crystal	symmetry	case	functional	net magnetic moment μ [μB per atom]	observed
Zr2Hf2CoIrSi4	C222	-	HSE06	0.2	-
Ni$_2$PdIn	P4/mmm, #123	same cell size and shape as Ni$_2$AuIn	OFR2	0.2	-
PdNi5	P-6m2	-	r2SCAN	0.7	-
YCo$_4$Ga	F$\bar{4}$3m, #216	-	PBEsol	0.7	YCo4Ga (alloy, P6/mmm): saturation moment per atom = 0.7167 μB (4 K, magnetisation to 9 T)
YLu$_3$Co$_4$C$_4$	I$\bar{4}$2m, #121	-	r2SCAN	0.4	-
CuF$_3$	C2/m, #12	-	PBEsol+D3(BJ)	0.0	-
TiV$_2$MoO$_6$	R3, #146	under biaxial strain of +2.4% in the (11$\bar{2}$0) plane, other dimensions fixed	MS-B86bl	0.5	-
LiSrCuCl5F	P1	-	TM	0.2	-